{"formula": "B19 TiPt", "sg": "Pmma", "xc": "SCAN+rVV10", "volume per atom [Å^3/atom]": 15.0, "experiment": "TiPt (Pm-3m): volume 16.26 Å³/atom (diffraction)"}
{"formula": "FeMn2Zn", "sg": "P4/mmm", "xc": "AM05", "volume per atom [Å^3/atom]": 11.6}
{"formula": "Ge5Pb3", "sg": "Amm2", "xc": "PBEsol", "volume per atom [Å^3/atom]": 29.3}
{"formula": "CaO6SnY2", "sg": "R3", "case": "+1.5% biaxial strain in the (10-10) plane", "xc": "r²SCAN+rVV10", "volume per atom [Å^3/atom]": 14.0}
{"formula": "Ag2S4SnZn", "sg": "I-4", "xc": "LC-ωPBE", "volume per atom [Å^3/atom]": 22.4}
{"formula": "O8SnTi3", "sg": "P-43m", "xc": "r2SCAN", "volume per atom [Å^3/atom]": 9.8}
{"formula": "Au2Sn2Sr", "sg": "I4/mmm", "xc": "MACE-MPA-0 (machine-learned potential)", "volume per atom [Å^3/atom]": 26.2}
{"formula": "BrLaPt", "sg": "P-3m1", "xc": "rev-vdW-DF2", "volume per atom [Å^3/atom]": 29.8}